DFT results

| Compound | Space group | System | Method | Remark | Result | experiment |
|---|---|---|---|---|---|---|
| ordered Sc₀.₅Al₀.₅N | C2/m, no. 12 | - | rVV10 | doubtful: it includes the strain energy of another functional's geometry | formation energy from the elements -1.53 eV/atom | - |
| GaInS₃ | Cmc2₁, no. 36 | (010) biaxial strain, ε = +1.5% | PET-OMat-S+D3(BJ) (machine-learned potential) | - | mean atomic volume 22.6 A^3/atom | - |
| ZnMnLa₆N₂ | I4/mmm, no. 139 | - | LDA | - | net magnetic moment μ 0.31 Bohr magnetons per atom | - |
| C₆Br₄O₆Ru₂ | C2/m, no. 12 | at p = 2 GPa | DSH | - | calculated direct band gap 4.997 eV | - |
| WAlO₄ | Cmmm, no. 65 | - | mBEEF | doubtful: it includes the strain energy of another functional's geometry | formation energy from the elements -2.61 eV/atom | - |
| SrCuO2 | Cmcm | -3% biaxial strain in the (010) plane, other dimensions held | HSE06 | doubtful: a missing or small moment may come from starting with too little spin, or none | DOS near EF (about ±0.2 eV) 0.127 states/eV per atom | - |
| Al₃AgTi₄ | Pmmm, no. 47 | - | HSE06 | - | DOS near EF (about ±0.2 eV) 0.661 states/eV per atom | - |
| Cu₂Ge | Fm3̄m, no. 225 | - | HISS | - | minimum optical phonon frequency ω_min at the Γ point (imaginary modes negative) 136.4 cm^-1 | - |
| NbTa₂V₃C₆ | P4mm, no. 99 | - | SevenNet-0 (machine-learned potential) | - | mean atomic volume 10.2 A^3/atom | - |
| InGa2N2As | Imm2 | -0.75% biaxial strain in the (001) plane | MS-PBEl | - | calculated energy gap 0.00 eV | - |
| Y2InCu3O6 | C2/m | - | r2SCAN+D3(BJ)-ATM | - | static dielectric constant κ 9.9 | - |
| HfNb2VC4 | I4/mmm | - | HSE06 | doubtful: it includes the strain energy of another functional's geometry | formation energy from the elements -0.66 eV/atom | - |
| InBa₂O₃Br | P4/nmm, no. 129 | (001) biaxial strain, ε = -1% | PBEsol | - | strain energy 1.869 meV/atom; average of the two in-plane principal stresses (tension taken as positive) -1.527 GPa | - |
| ThCaRb₂S₄ | P2/m, no. 10 | - | MACE-MPA-0 (machine-learned potential) | - | mean atomic volume 29.9 A^3/atom | - |
| SrLaAg2Ga2 | P-3m1 | - | r2SCAN+SOC | - | mean atomic volume 25.2 A^3/atom | - |
| half-Heusler NiTiGe | - | - | PBEsol | - | mean atomic volume 14.6 A^3/atom | - |
| Ti₅Cd | P6̄m2, no. 187 | at p = 10 GPa | LDA | - | DOS near EF (about ±0.2 eV) 0.911 states/eV per atom | - |
| Ga₂In₂S₃Te | P3m1, no. 156 | - | r2SCAN+D3(BJ) | - | lattice constant a 3.854 Å; lattice parameter c 16.30 Å; density ρ 4.696 g/cm³; mean nearest-neighbor separation 2.513 Å | - |
| MoTi₃C₄ | R3̄m, no. 166 | - | PBEsol | - | DOS near EF (about ±0.2 eV) 0.291 states/eV per atom; shear modulus (VRH average) 206.9 GPa; polycrystalline Young's modulus (Hill) 502.1 GPa; single-crystal elastic constant C11 566.7 GPa; single-crystal elastic constant C12 141.7 GPa; single-crystal elastic constant C13 169.6 GPa | - |
| Sn₂InTe₃ | C2/m, no. 12 | - | r2SCAN | - | mean atomic volume 31.5 A^3/atom | - |
| RbAlSbH | P3m1 | - | HSE06 | - | calculated direct band gap 2.374 eV | - |
| copper(I) dicyanamide (CuC₂N₃) | Cmcm, no. 63 | - | r2SCAN+D3(BJ) | without LO-TO splitting | highest optical phonon frequency at Γ 2405 cm^-1 | highest zone-centre phonon = 2294 cm⁻¹ (powder, Raman and infrared spectroscopy) |
| FeNaO₆I | P312, no. 149 | - | HSE06 | - | minimum optical phonon frequency ω_min at the Γ point (imaginary modes negative) 137.7 cm^-1 | - |
| VWS₂Se₂ | P6̄m2, no. 187 | - | HSE06+D3(BJ) | - | single-crystal elastic constant C44 24.89 GPa; maximum local spin moment 1.120 μ_B; νH 0.217 | - |
| Er₂Ba₂O₅ | C2/m, no. 12 | (010) biaxial strain, ε = +1.5% | PBEsol | - | mean atomic volume 16.9 A^3/atom | - |
| NaBZrO4 | I-4 | - | r2SCAN | - | mean atomic volume 13.7 A^3/atom | - |
| PbSnSr₂Si | Pm, no. 6 | (010) biaxial strain, ε = -1.2% | PBEsol | - | minimum optical phonon frequency ω_min at the Γ point (imaginary modes negative) 49.16 cm^-1 | - |
| RbCs₂AsF₆ | Fm3̄m, no. 225 | - | HSE06 | - | formation energy from the elements -2.55 eV/atom | - |
| In₃Na | I4/mmm, no. 139 | - | r2SCAN | without LO-TO splitting | highest optical phonon frequency at Γ 171 cm^-1 | - |
| Ag₂SrTe₂ | P3̄m1, no. 164 | - | r2SCAN | - | orientationally averaged effective hole mass (harmonic average) 0.261 m0 | - |
| BaCu2GeS3Se | P1 | -2% biaxial strain in the (100) plane | r2SCAN | - | calculated energy gap 0.95 eV | - |
| ZnCdMg₂O₄ | Amm2, no. 38 | - | r2SCAN+rVV10 | - | mean atomic volume 12.8 A^3/atom | - |